CsGa7 (R-3m): calculated and measured properties

### Lattice constant c
| source | value | notes |
|---|---|---|
| DFT (PBEsol) | 28.84 Å | calculated |
| DFT (r2SCAN) | 28.95 Å | calculated |
| expt. | 29.045 Å | - |

### Lattice constant a
| source | value | notes |
|---|---|---|
| DFT (r2SCAN) | 6.636 Å | calculated |
| DFT (PBEsol) | 6.645 Å | calculated |
| expt. | 6.62 Å | diffraction |

### Volume
| source | value | notes |
|---|---|---|
| r²SCAN+rVV10 | 22.58 Å³/atom | calculated |
| PET-OMAD-S (machine-learned potential) | 22.45 Å³/atom | calculated |
| DFT (PBEsol) | 22.57 Å³/atom | calculated |
| PET-OMat-S (machine-learned potential) | 23.99 Å³/atom | calculated |
| DFT (r2SCAN) | 23.01 Å³/atom | calculated |
| DFT (PBE) | 24.21 Å³/atom | calculated |
| MS2 | 22.98 Å³/atom | calculated |
| DFT-LDA | 21.93 Å³/atom | calculated |
| expt. | 22.97 Å³/atom | diffraction |